Formula & Symmetry & Case & expt. & Functional & Remark & Atomic volume [Å³/atom] \\
\hline
Al4N2PAs & Cm, #8 & - & - & MACE-MPA-0 (machine-learned potential) & - & 15.6 \\
Hf2PtNiSi4 & Pm, #6 & - & - & AM05 & - & 14.5 \\
Ga4Al3As7 & C2, #5 & C2 site ordering, fraction of unlike pairs = 62% & - & SevenNet-0+D3(BJ) (machine-learned potential) & - & 22.8 \\
C6F8O4 & P-1, #2 & pressurized to 4.5 GPa & - & r²SCAN+D3(BJ) & - & 9.7 \\
LiH & P63/mmc & - & LiH (Fm-3m): volume 8.16 Å³/atom (diffraction) & PBEsol & doubtful & 9.4 \\
Fe13Co2 & C2/m & - & - & PBEsol & - & 11.0 \\
ScICl & P1 & -1.5% biaxial strain in the (001) plane & - & r²SCAN+D3(BJ) & - & 28.6 \\
TiFeNi2 & I4/mmm & - & - & r2SCAN & doubtful & 11.9 \\